Computed values

When CeYRh₄ (F4̄3m) (compare: mixture) is calculated with RPBE, the volume V from the Hammer–Hansen–Nørskov functional (RPBE) is 18.44 Å³ per atom and the energy of formation E_f at the RPBE level is -0.700 eV atom⁻¹.
When Ni6AlSn (P4/mmm) (compare: elements) is calculated with RPBE, the volume V from the Hammer–Hansen–Nørskov functional (RPBE) is 12.53 Å³ per atom, the energy of formation E_f at the RPBE level is -0.275 eV atom⁻¹ and the maximum atomic moment m_max at the RPBE level is 0.33 μ_B.
We ran RPBE on α-ThSi2-type LaGe₂ (compare: elements) and found that its volume V from the Hammer–Hansen–Nørskov functional (RPBE) is 25.04 Å³ per atom and its energy of formation E_f at the RPBE level is -0.664 eV atom⁻¹.
We ran RPBE on NdFe₆Ga₆ (Immm) (compare: mixture) (remark: 4f levels left out) and found that its volume V from the Hammer–Hansen–Nørskov functional (RPBE) is 15.00 Å³ per atom and its energy of formation E_f at the RPBE level is -0.263 eV atom⁻¹.
We ran RPBE on Li₃Sc(BO₃)₂ (P2₁/c) (compare: elements) and found that its volume V from the Hammer–Hansen–Nørskov functional (RPBE) is 10.24 Å³ per atom and its energy of formation E_f at the RPBE level is -2.469 eV atom⁻¹. Experimentally, Li3Sc(BO3)2 (P21/c) has a volume of 9.69 Å³/atom (293 K, diffraction).
When Sc₂Ni₂Pb (Cmmm) (compare: mixture) is calculated with RPBE, the volume V from the Hammer–Hansen–Nørskov functional (RPBE) is 19.03 Å³ per atom and the energy of formation E_f at the RPBE level is -0.459 eV atom⁻¹.
When cubic perovskite KPaO₃ (compare: elements) is calculated with RPBE, the volume V from the Hammer–Hansen–Nørskov functional (RPBE) is 17.19 Å³ per atom and the energy of formation E_f at the RPBE level is -2.999 eV atom⁻¹.
When ZrCo₂Si₂ (I4/mmm) (compare: elements) is calculated with RPBE, the volume V from the Hammer–Hansen–Nørskov functional (RPBE) is 13.80 Å³ per atom and the energy of formation E_f at the RPBE level is -0.767 eV atom⁻¹.